First-principles data

PBEsol gives EuAg3Ga in I4mm a calculated density of 8.779 g cm⁻³, a ⟨d_NN⟩ of 2.702 Å, a cell length a of 4.157 Å, a unit-cell parameter c of 11.94 Å and a ⟨d⟩ from the Eu site to its 18 NNs of 3.502 Å.
PBEsol gives monoclinic NaK₅O₂S in Cm a calculated density of 1.889 g cm⁻³, a ⟨d_NN⟩ of 2.489 Å, a cell length a of 6.860 Å, a lattice parameter b of 11.38 Å, a unit-cell parameter c of 6.386 Å and a conventional unit-cell parameter β of 94.70 deg.
r2SCAN gives Hf3ZrC4 in Pmmm a calculated density of 11.12 g cm⁻³, a ⟨d_NN⟩ of 2.320 Å, a cell length a of 3.290 Å, a lattice parameter b of 4.653 Å, a unit-cell parameter c of 6.582 Å and a ⟨d⟩ from the Zr site to its 6 NNs of 2.337 Å.
r2SCAN predicts that cubic AlCo₄Si₃ in Im3̄m has a calculated density of 6.787 g cm⁻³, a ⟨d_NN⟩ of 2.398 Å, a cell length a of 5.537 Å, a Si–neighbour distance averaged over the 8 closest atoms of 2.398 Å and an Al–neighbour distance averaged over the 8 closest atoms of 2.398 Å.
PBEsol gives rhombohedral Mg₂BaLi₂Ge₂ in R3̄m a calculated density of 3.675 g cm⁻³, a ⟨d_NN⟩ of 2.811 Å, a cell length a of 4.563 Å, a unit-cell parameter c of 25.93 Å and a ⟨d⟩ from the Ge site to its 7 NNs of 2.774 Å. In the lab, it shows a = 4.607, c = 26.14 Å (298 K, diffraction).
r2SCAN predicts that hexagonal In₃NP₂ in P6₃mc has a calculated density of 5.248 g cm⁻³, a ⟨d_NN⟩ of 2.360 Å, a cell length a of 3.962 Å, a unit-cell parameter c of 19.57 Å and a mean distance between the In site and its first-shell neighbors of 2.421 Å.
PBEsol gives monoclinic AgAuSb₄ in P2/m a calculated density of 8.999 g cm⁻³, a ⟨d_NN⟩ of 2.809 Å, a cell length a of 5.032 Å, a lattice parameter b of 4.054 Å, a unit-cell parameter c of 7.162 Å and a conventional unit-cell parameter β of 90.61 deg.
r2SCAN gives rhombohedral Ag₄PdY in R3m a calculated density of 9.182 g cm⁻³, a ⟨d_NN⟩ of 2.854 Å, a cell length a of 5.405 Å, a unit-cell parameter c of 13.44 Å and a mean distance between the Ag site and its first-shell neighbors of 2.951 Å.
r2SCAN predicts that rhombohedral Ni₂RuGe₄ in R3̄m has a calculated density of 8.084 g cm⁻³, a ⟨d_NN⟩ of 2.426 Å, a cell length a of 3.724 Å, a unit-cell parameter c of 26.11 Å and a ⟨d⟩ from the Ru site to its 8 NNs of 2.544 Å.
r2SCAN gives monoclinic ordered Sn₀.₈₇₅Ge₀.₁₂₅ in Cm a calculated density of 5.569 g cm⁻³, a ⟨d_NN⟩ of 2.755 Å, a cell length a of 16.95 Å, a lattice parameter b of 4.552 Å, a unit-cell parameter c of 7.886 Å and a conventional unit-cell parameter β of 117.6 deg.
r2SCAN predicts that tetragonal Al₄CuIr₅ in P4/mmm has a calculated density of 14.15 g cm⁻³, a ⟨d_NN⟩ of 2.555 Å, a cell length a of 2.985 Å, a unit-cell parameter c of 14.92 Å and a mean distance between the Ir site and its first-shell neighbors of 2.735 Å.
r2SCAN predicts that rhombohedral Al₂Ga₄BSb₇ in R3m has a calculated density of 5.157 g cm⁻³, a ⟨d_NN⟩ of 2.576 Å, a cell length a of 4.265 Å, a unit-cell parameter c of 73.35 Å and a mean distance between the Sb site and its first-shell neighbors of 2.614 Å.
HSE06 predicts that rhombohedral strontium zirconate in R3̄c has a calculated density of 5.440 g cm⁻³, a ⟨d_NN⟩ of 2.176 Å, a cell length a of 5.820 Å, a unit-cell parameter c of 14.16 Å and a ⟨d⟩ from the Zr site to its 6 NNs of 2.090 Å. As measured, SrZrO3 (Pnma) has a density of 5.48 g/cm³.
r2SCAN gives Ba2Te2SeS3 in Fmm2 a calculated density of 4.974 g cm⁻³, a ⟨d_NN⟩ of 2.834 Å, a cell length a of 10.46 Å, a lattice parameter b of 10.53 Å, a unit-cell parameter c of 8.540 Å and a Se–neighbour distance averaged over the 2 closest atoms of 2.763 Å.
r2SCAN gives rhombohedral ordered Sr₀.₅Ca₁.₅Rh₃Mg in R3m a calculated density of 6.399 g cm⁻³, a ⟨d_NN⟩ of 2.794 Å, a cell length a of 5.565 Å, a unit-cell parameter c of 25.36 Å, a Ca–neighbour distance averaged over the 16 closest atoms of 3.219 Å and a Sr–neighbour distance averaged over the 16 closest atoms of 3.238 Å.
r2SCAN gives trigonal ZrTiC in P3m1 a calculated density of 5.430 g cm⁻³, a ⟨d_NN⟩ of 2.188 Å, a cell length a of 3.205 Å, a unit-cell parameter c of 5.196 Å and a ⟨d⟩ from the Ti site to its 3 NNs of 2.137 Å.
r2SCAN predicts that trigonal Ga₂In₂NAs₃ in P3m1 has a calculated density of 5.586 g cm⁻³, a ⟨d_NN⟩ of 2.368 Å, a cell length a of 3.973 Å, a unit-cell parameter c of 13.22 Å and a ⟨d⟩ from the N site to its 4 NNs of 2.293 Å.
r2SCAN gives Ti4PdHg in P4/mmm a calculated density of 8.104 g cm⁻³, a ⟨d_NN⟩ of 2.788 Å, a cell length a of 3.102 Å, a unit-cell parameter c of 10.62 Å and a mean distance between the Ti site and its first-shell neighbors of 2.976 Å.
r²SCAN+D3(BJ) gives trigonal TiSnSe₂Te₂ in P3m1 a calculated density of 5.907 g cm⁻³, a ⟨d_NN⟩ of 2.711 Å, a cell length a of 3.819 Å, a unit-cell parameter c of 12.90 Å and a ⟨d⟩ from the Sn site to its 6 NNs of 2.799 Å.
r2SCAN predicts that tetragonal ordered Sr₀.₅Ba₀.₅TiN₂ in P4mm has a calculated density of 5.110 g cm⁻³, a ⟨d_NN⟩ of 2.119 Å, a cell length a of 3.938 Å, a unit-cell parameter c of 7.892 Å and a ⟨d⟩ from the Ba site to its 5 NNs of 2.780 Å.
PBEsol predicts that Th3As4 in R-3m has a calculated density of 9.039 g cm⁻³, a ⟨d_NN⟩ of 2.920 Å, a cell length a of 4.832 Å, a unit-cell parameter c of 27.14 Å and a mean distance between the As site and its first-shell neighbors of 2.927 Å.
PBEsol gives InSn2 in Pnnm a calculated density of 6.630 g cm⁻³, a ⟨d_NN⟩ of 2.937 Å, a cell length a of 4.901 Å, a lattice parameter b of 7.712 Å, a unit-cell parameter c of 4.668 Å and a ⟨d⟩ from the In site to its 6 NNs of 2.950 Å.
r2SCAN predicts that orthorhombic Sn₃InAg₂ in Fmm2 has a calculated density of 8.125 g cm⁻³, an In–neighbour distance averaged over the 15 closest atoms of 3.422 Å and a Sn–neighbour distance averaged over the 15 closest atoms of 3.422 Å.
HSE06 gives tetragonal NbPbNO₂ in I4cm a calculated density of 8.149 g cm⁻³, a ⟨d_NN⟩ of 2.018 Å, a cell length a of 5.507 Å, a unit-cell parameter c of 9.303 Å and a ⟨d⟩ from the Pb site to its 8 NNs of 2.744 Å.
r²SCAN+D3(BJ) gives trigonal PbSnS₄ in P3m1 (1 + 1 superlattice) a calculated density of 5.303 g cm⁻³, a ⟨d_NN⟩ of 2.624 Å, a cell length a of 3.731 Å, a unit-cell parameter c of 11.80 Å, a Sn–neighbour distance averaged over the 6 closest atoms of 2.590 Å and a Pb–neighbour distance averaged over the 6 closest atoms of 2.658 Å.
r2SCAN gives tetragonal ordered Pt₄PdZn₀.₅Hg₀.₅ in I4/mmm a calculated density of 18.31 g cm⁻³, a ⟨d_NN⟩ of 2.779 Å, a cell length a of 3.961 Å, a unit-cell parameter c of 23.58 Å and a ⟨d⟩ from the Pd site to its 12 NNs of 2.774 Å.
PBEsol predicts that InSe in Pnnm has a calculated density of 6.306 g cm⁻³, a ⟨d_NN⟩ of 2.646 Å, a cell length a of 4.461 Å, a lattice parameter b of 11.08 Å, a unit-cell parameter c of 4.129 Å and a ⟨d⟩ from the Se site to its 3 NNs of 2.692 Å. In the lab, InSe (phase not stated) shows a density of 5.55 g/cm³.
r2SCAN gives monoclinic Sr₄BaN₂Te₂ in C2/m a calculated density of 4.484 g cm⁻³, a ⟨d_NN⟩ of 2.616 Å, a cell length a of 14.46 Å, a lattice parameter b of 5.444 Å, a unit-cell parameter c of 7.760 Å and a conventional unit-cell parameter β of 110.7 deg.
r2SCAN predicts that In2GaAl3Sb6 in P3m1 has a calculated density of 4.927 g cm⁻³, a ⟨d_NN⟩ of 2.698 Å, a cell length a of 4.434 Å, a unit-cell parameter c of 21.99 Å and a ⟨d⟩ from the Sb site to its 4 NNs of 2.728 Å.
r2SCAN predicts that trigonal Sn₂V₆O in P3̄m1 has a calculated density of 7.373 g cm⁻³, a ⟨d_NN⟩ of 2.172 Å, a cell length a of 5.710 Å, a unit-cell parameter c of 4.460 Å and a mean distance between the V site and its first-shell neighbors of 1.992 Å.
r²SCAN+D3(BJ) predicts that orthorhombic ordered ZrTe₀.₅Se₀.₅ in Imma has a calculated density of 6.893 g cm⁻³, a ⟨d_NN⟩ of 2.800 Å, a cell length a of 5.202 Å, a lattice parameter b of 5.240 Å, a unit-cell parameter c of 13.75 Å and a Te–neighbour distance averaged over the 5 closest atoms of 2.945 Å.
r2SCAN gives Mg3GeS4 in I-42m a calculated density of 2.372 g cm⁻³, a ⟨d_NN⟩ of 2.474 Å, a cell length a of 5.772 Å, a unit-cell parameter c of 11.51 Å and a ⟨d⟩ from the S site to its 4 NNs of 2.499 Å.